- NbSiAs, slab cut parallel to the (100) plane, ~10 Å thick, outermost As replaced by Sn: PBEsol density of states within about 0.2 eV of the Fermi energy 0.501 states/eV per atom
- ZrO2 (zirconium dioxide), slab cut parallel to the (101) plane, ~15 Å thick, outermost O replaced by S: HSE06@PBE electron affinity χ 4.16 eV
- B8AsP3Sb4 in I-4m2, #119: HSE06@PBE calculated band-gap energy 1.26 eV
- Al4Ga3P5As2 in R3m, Pb substituting for Al (site 4 of 4), 8.33% Pb: PBEsol (remark: doubtful) total spin magnetic moment of the cell 0.190 μ_B, largest atomic spin magnetic moment 0.024 μ_B
- Sb8Se6Te3S3, atomically thin sheet: PBEsol+D3(BJ) (remark: doubtful) electron affinity χ 4.17 eV
- Sc3AlN4 in R-3m, #166: PBE calculated maximum gap around the Fermi energy 0.223 eV, calculated gap between the highest occupied and lowest unoccupied levels 0.223 eV
- Ta4Nb4C5P3 in Cm, #8: PET-OMat-S (machine-learned potential) B0 208 GPa
- MgCo6Si4Ge2 in P3m1, #156: PET-OMat-S (machine-learned potential) (remark: doubtful: the cell and its end members may not have kept one structure) ΔH_mix relative to MgCo6Ge6 (P6/mmm) and MgCo6Si6 (P6/mmm) 0.389 meV atom⁻¹
- MgZn2-type BaMg2, (10-10) surface, 5.6 Å thick film: AM05 (remark: doubtful: it includes the strain energy of another functional's geometry) surface energy σ 0.67 J m⁻²
- Sn2Ge3S7Se3, atomically thin sheet: rSCAN (remark: doubtful: it includes the strain energy of another functional's geometry) mixing energy relative to isostructural Sn5S7Se3 and Ge5S7Se3 sheets 17.31 meV atom⁻¹
- wurtzite ZnO in P63mc, (10-10) surface, 8.4 Å film: RPBE+D3 ionization potential (IP) 5.59 eV; vs experimental value: ionisation energy 7.82 eV ((10-10) face)
- Hf5CPN3 in Cm, #8: PET-OMat-S (machine-learned potential) formation energy from the elements -1.39 eV/atom
- HgPbSTe in R3m, #160, (11-20) surface, 7.2 Å thick film: PBEsol average distance from each atom to its closest neighbor 2.643 Å, slab thickness between the outermost nuclei 5.113 Å, shortest nearest-neighbor distance 2.539 Å
- W3MoSi8 in P2/m, #10, Nb_{W} (site 1 of 2), 1-in-6 replacement: MACE-MPA-0 (machine-learned potential) ΔE_sub -0.26 eV
- InGaAs2 in Pmn21, (100) surface, 8.3 Å film: HSEsol calculated band-gap energy 1.68 eV; vs experimental value: Ga0.5In0.5As (alloy): band gap 0.8 eV (polycrystal, 100 K, direct, n = 5e16 to 2.5e18 cm-3, photoconductivity)
- CdZnSiS4 in Imma, #74: PBE aggregate shear-wave velocity VS 2.512 km s⁻¹, Debye temperature from elastic constants 310.1 K